| Crystal | Symmetry | Case | Functional | Remark | Result | experimental value |
|---|---|---|---|---|---|---|
| BaSr2Ga2Si2 | Immm | (100) surface, 10.4 Å film | HSE12s | - | E_vac − EF 3.2 eV | - |
| Ac2CoO6Sn | C2/m | neutral O vacancy defect (VO) (5-fold site), supercell of 30 atoms | HSE06 | not the ground state | theoretical largest gap near EF 2.719 eV; theoretical occupied-unoccupied gap 2.719 eV; M_tot per cell 9 μ_B; largest local spin magnetic moment μ_spin 2.664 μ_B | - |
| Co3Fe3Ni | P1 | substitutional Ga impurity at the Co site (GaCo) (next to 4 Co, 6 Fe and 4 Ni), site fraction 1/12 | r2SCAN | doubtful: it includes the strain energy of another functional's geometry | substitution energy -0.3 eV | - |
| Al2BP3 | - | (100)-oriented slab, slab thickness of about 7 Å, indexed in the ordered cell, P atoms nearest the surface replaced with N | HSE06 | - | E_vac − E_VBM 5.2 eV | - |
| BiGaSe3(010) slab | P21/m | 11.7 Å thick layer | r2SCAN | doubtful: it includes the strain energy of another functional's geometry | specific surface energy 0.2 J m⁻² | - |
| Sc6PtTe2 | P-62m | (10-10) surface, 6.7 Å film | HSE12 | doubtful: it includes the strain energy of another functional's geometry | specific surface energy 0.8 J m⁻² | - |
| Ge5SnTe6 | Cm | substitutional In impurity at the Ge site (InGe) (site 4 of 5), site fraction 1/15 | r2SCAN+rVV10 | doubtful: it includes the strain energy of another functional's geometry | substitution energy -0.4 eV | - |
| O4WY | Cmmm | neutral W-on-Y antisite (WY), 24 atoms per supercell, pure elements as reference | MS-PBEl | doubtful: it includes the strain energy of another functional's geometry | formation enthalpy 6.2 eV | - |
| RhPtGe | F-43m | (110) surface, 8.1 Å film | r2SCAN | - | avg. NN distance rNN 2.456 angstrom; film thickness measured between the outermost atomic centers 6.220 angstrom; shortest interatomic distance 2.421 angstrom | - |
| AlBa2O6Ru | Fm-3m | - | PBEsol | not the ground state; doubtful: the moment doesn't fit the electron count, so bands are partly filled on this k-mesh | density of electronic states g(E) within roughly 0.4 eV on either side of the Fermi level 0.269 states/eV per atom; spin polarization ratio near the Fermi energy 30.17 %; largest local spin magnetic moment μ_spin 1.340 μ_B | - |
| Ca5GaZn4(101) slab | P4/mmm | 3.5 Å thick layer | vdW-DF | doubtful: it includes the strain energy of another functional's geometry | specific surface energy 1.0 J m⁻² | - |
| Hg7Mg2S6Se4Zn | C2 | - | r2SCAN | - | theoretical band gap 0.5 eV | - |
| NbRh2Zn | I4/mmm | (100) surface, 8.1 Å film | MVS | - | density of electronic states g(E) within roughly 0.2 eV on either side of the Fermi level 0.823 states/eV per atom | - |
| dibarium germanate (Ba2GeO4) | I4/mmm | (001) slab, 6.5 Å thick layer | r2SCAN | - | E_vac − E_VBM 3.0 eV | - |
| CuGe2P3 | Cc | (010) surface, 5.7 Å film | PBEsol | - | specific surface energy 0.9 J m⁻² | - |
| Ti2TaSi2 | P4/mbm | (100) surface, 10.0 Å film | AM05 | doubtful: it includes the strain energy of another functional's geometry | specific surface energy 3.0 J m⁻² | - |
| As2C2HfTa3 | P3m1 | - | r2SCAN | - | E_form -0.8 eV atom⁻¹ | - |
| HfPt3Se5Te3 | P3m1 | substitutional As impurity at the Te site (AsTe) (site 2 of 3), site fraction 1/9 | rVV10 | - | substitution energy 0.5 eV | - |
| manganese disulphide (MnS2) | - | isolated sheet | mBEEF | - | theoretical largest gap near EF 0.663 eV; theoretical occupied-unoccupied gap 0.663 eV | - |
| Pt3Se5Te | R3 | - | r2SCAN+D3(BJ) | - | theoretical band gap 0.0 eV | - |
| Ga3KNa2Te6 | C2/m | - | WC | doubtful: the cell and its end members may not have kept one structure | formation energy referenced to the R-3m phases of NaGaTe2 and KGaTe2 5.448 meV/atom | - |
| Cs2Se3SnTeZn | Cm | - | PET-OMat-S (machine-learned potential) | - | vt (polycrystal) 1.323 km/s; Debye temperature from elastic constants 133.0 K | - |
| Cd3O2S | Cc | substitutional Au impurity at the Cd site (AuCd) (next to 3 O), site fraction 1/18 | r2SCAN+D3(BJ) | - | theoretical largest gap near EF 0.395 eV; theoretical occupied-unoccupied gap 0.395 eV | - |
| As3PSi4Ta2V2 | I4mm | - | SevenNet-0 (machine-learned potential) | - | G_VRH 40.96 GPa; Young's modulus (Voigt–Reuss–Hill average) 112.0 GPa; maximum zone-centre phonon frequency ω_max of the modelled cell 409.9 cm⁻¹; formation energy referenced to the P4mm phases of TaVSi2As2 and TaVSi2P2 30.78 meV/atom; isotropic Poisson ratio (VRH) 0.366; isotropic aggregate VP 5.059 km/s | - |
| CN2Zr6(10-10) slab | P-31m | 4.9 Å thick layer | HSE06 | - | theoretical band gap 0.0 eV | - |
| AgCs2F5 | P4/mmm | neutral F vacancy defect (VF) (5-fold site), 32 atoms per supercell, pure elements as reference | r2SCAN | - | formation enthalpy 1.8 eV | - |
| CsCl-type ruthenium monoaluminide | - | - | HSE06 | - | theoretical band gap 0.0 eV | band gap = 0 eV (metallic, no gap) |
| Al5GaMn4(010) slab | C2/m | 7.9 Å thick layer | r2SCAN+rVV10 | - | magnetization M 1.3 μ_B/atom | - |
| F2O9Pb2Ti4 | C2/m | neutral O vacancy defect (VO) (site 3 of 5), supercell of 34 atoms | HISS | - | theoretical largest gap near EF 3.489 eV; theoretical occupied-unoccupied gap 0.563 eV | undoped F2O9Pb2Ti4 (C2/m): optical gap = 3.0 eV (at an unstated temperature, by diffuse reflectance spectroscopy) |
| scandium orthoniobate (ScNbO4) | Cmcm | - | MACE-MPA-0 (machine-learned potential) | - | G_VRH 36.63 GPa; Young's modulus (Voigt–Reuss–Hill average) 93.56 GPa; maximum zone-centre phonon frequency ω_max of the modelled cell 861.8 cm⁻¹; isotropic Poisson ratio (VRH) 0.277; isotropic aggregate VP 5.608 km/s; vt (polycrystal) 3.114 km/s | - |
| Ca2Ni2Zn(100) slab | Immm | 4.1 Å thick layer | HSE06 | - | density of electronic states g(E) within roughly 0.2 eV on either side of the Fermi level 0.294 states/eV per atom | - |
| Si2GeSn | Fmm2 | - | HSE06 | - | theoretical band gap 0.4 eV | - |